DFT results

Calculations on the manganese zirconium nitride MnZrN2 (space group No. 156) with HSE yield a calculated E_gap of 2.09 eV.

Calculations on the barium beryllium phosphide BaBe5P4 (space group No. 119) with HSE yield a calculated E_gap of 0.50 eV.

Experimentally, Mg3SbN (Pm-3m) has a smallest direct gap of 1.3 eV (film, 295 K, optical absorption onset). With r²SCAN, we obtain for Mg3SbN (space group Pm-3m) a calculated E_gap of 1.22 eV.

Measurements on Tl2S (R-3) find a band gap of 1.2 eV. With HSE, we obtain for Tl2S (space group P-3m1) a calculated E_gap of 0.00 eV.

Experimentally, O2Ti (Pbcn) has a band gap of 3.18 eV (powder, nanostructure, valence-loss EELS and UV-VIS diffuse reflectance). With HSE, we obtain for O2Ti-II (space group No. 60) a calculated E_gap of 4.19 eV.

Experiment gives AlCuS2 (I-42d) a band gap of 3.49 eV (chalcopyrite). With HSE, we obtain for chalcopyrite AlCuS2 a calculated E_gap of 3.16 eV.

With r²SCAN+U, we obtain for the magnesium iron oxide MgFe4O5 (space group No. 2) a calculated E_gap of 2.02 eV.

Calculations on Al2B2Mn4Mo2Zn5 (space group No. 65) with r²SCAN yield a calculated E_gap of 0.00 eV.

With HSE, we obtain for Ca4CdMgNiS7 (space group No. 160) a calculated E_gap of 2.62 eV.

With HSE, we obtain for AgKNO4Rb (space group No. 2) a calculated E_gap of 2.31 eV.

Calculations on BO4P (space group No. 216) with HSE yield a calculated E_gap of 7.74 eV.

Calculations on the cadmium beryllium oxide CdBe2O3 (space group No. 36) with r²SCAN yield a calculated E_gap of 2.55 eV.

With r²SCAN, we obtain for the manganese nickel copper nitride Mn4Ni2Cu2N (space group No. 139) a calculated E_gap of 0.00 eV.

With r²SCAN, we obtain for intermetallic VCu2Zn (space group No. 83) a calculated E_gap of 0.00 eV.

With r²SCAN, we obtain for intermetallic CuAlSn2 (space group No. 2) a calculated E_gap of 0.00 eV.

With r²SCAN, we obtain for Cu2RhO2F (space group R-3m) a calculated E_gap of 1.18 eV.

Calculations on intermetallic Fe7CuAl14 (space group No. 123) with r²SCAN yield a calculated E_gap of 0.00 eV.

With HSE, we obtain for Ge2Li2Mo9O24Y2 (space group No. 160) a calculated E_gap of 1.81 eV.

Calculations on the tin oxide Sn2O3 (space group No. 14) with r²SCAN+rVV10 yield a calculated E_gap of 2.09 eV.

Calculations on Pd3Hg5Te (space group P-4m2) with HSE yield a calculated E_gap of 0.00 eV.

With r²SCAN, we obtain for La2AlWN5 (space group C2/m) a calculated E_gap of 1.87 eV.

Calculations on ordered AlGeTe0.5Se0.5 (space group No. 160) with G0W0 with spin-orbit coupling yield a calculated E_gap of 1.71 eV.

Measurements on NaNbO3 (perovskite, Pbcm) find a band gap of 3.3 eV. With r²SCAN, we obtain for the sodium niobium oxide NaNbO3 (space group No. 33) a calculated E_gap of 2.92 eV.

With r²SCAN+rVV10, we obtain for the bismuth copper vanadium oxide BiCuVO5 (space group No. 14) a calculated E_gap of 1.35 eV.